Simulation summary

- NiRh2 (I4/mmm): r2SCAN meta-GGA volume 12.7 Å3/atom
- Bi4Sb2Se3 (P-3m1, No. 164): DFT-LDA volume 28.7 Å3/atom
- ordered W0.5Mo0.5O2 (Imm2, No. 44): DFT (PBEsol) volume 16.9 Å3/atom
- Sc3S4 (I4/mmm, No. 139), (100) in-plane biaxial strain of -0.8%: r2SCAN meta-GGA volume 19.4 Å3/atom
- ZnCdMgTe3 (P6_3mc, No. 186): PET-OMAD-S (machine-learned potential) volume 31.8 Å3/atom
- MgS (P63mc), started as P63mc: DFT-LDA volume 21.9 Å3/atom [measured: MgS (Fm-3m): volume = 17.61 Å³/atom (diffraction)]
- Al2In5As4P3 (R3m, No. 160): r2SCAN meta-GGA volume 25.7 Å3/atom
- ZrNiF6 (Fm-3m, No. 225), (001) in-plane biaxial strain of +0.75%: DFT (PBEsol) volume 16.0 Å3/atom
- InGa6P7 (R3m), +2% biaxial strain in the (0001) plane: HSE06 hybrid DFT volume 21.8 Å3/atom
- Sc2LaBr3At6 (Cm, No. 8): PET-MAD-S 1.6+D3(BJ) (machine-learned potential) volume 38.2 Å3/atom
- ZnSrLiF6 (P312, No. 149), (0001) in-plane biaxial strain of +0.75%: WC volume 13.5 Å3/atom
- Zn4InGaO7 (P63/mmc), +2% uniaxial strain along [1-100]: r2SCAN meta-GGA volume 11.8 Å3/atom
- InSbSe3 (P2_1/m, No. 11): HSE06+D3(BJ) volume 25.0 Å3/atom
- NSe (C2/c, No. 15), under 2 GPa: rev-vdW-DF2 volume 16.8 Å3/atom
- Cs2HgBr (Cmcm): r²SCAN+SOC volume 50.4 Å3/atom
- NiIrNa2 (R3m, No. 160): r²SCAN+D3(BJ) volume 18.0 Å3/atom
- Ta5Cu (Cmmm): HSE06 hybrid DFT volume 17.1 Å3/atom
- ZnMg2SSe2 (Imm2, No. 44): TPSSh volume 24.0 Å3/atom
- Sc6AsPS4 (C2/m): BEEF-vdW volume 18.6 Å3/atom
- CdCu2GeS2Se2 (Fmm2, No. 42): SCAN+rVV10 volume 21.0 Å3/atom
- AgCa2Sb (Fm-3m, No. 225): r2SCAN meta-GGA volume 26.8 Å3/atom
- Y2N (I4_1/amd, No. 141): PET-OMat-S (machine-learned potential) volume 20.9 Å3/atom
- CuWNbTi (Pmmm, No. 47): AM05 volume 15.2 Å3/atom
- TiNb2 (I4/mmm): PET-MAD-S 1.6 (machine-learned potential) volume 17.9 Å3/atom
- NbMg2N3 (C2/c, No. 15): HSE06 hybrid DFT volume 12.2 Å3/atom
- ordered Si0.5Ge0.5 (R-3m, No. 166), (11-20) in-plane biaxial strain of +2%: r2SCAN meta-GGA volume 22.1 Å3/atom
- IrLiSe2 (R-3m, No. 166), (11-20) in-plane biaxial strain of -1.5%: DFT-LDA volume 17.2 Å3/atom
- Zn6TaSc2 (P6/mmm, No. 191): DFT (PBEsol) volume 15.9 Å3/atom
- GaInCu2Se2Te2 (C2, No. 5), (001) in-plane biaxial strain of -3%: HSE06 hybrid DFT volume 25.3 Å3/atom
- ordered PbS0.2Te0.8 (R3m, No. 160): rVV10 (remark: doubtful: it relaxed to a cell whose proportions differ from the given one's by over 8%) volume 43.4 Å3/atom
- Hf2ZnN (R-3m): r2SCAN meta-GGA volume 15.4 Å3/atom
- cassiterite (SnO2), ε_[110] = -3%, uniaxial: DFT (PBEsol) volume 12.0 Å3/atom [measured: unstrained SnO2 (P42/mnm): volume = 11.91 Å³/atom (diffraction)]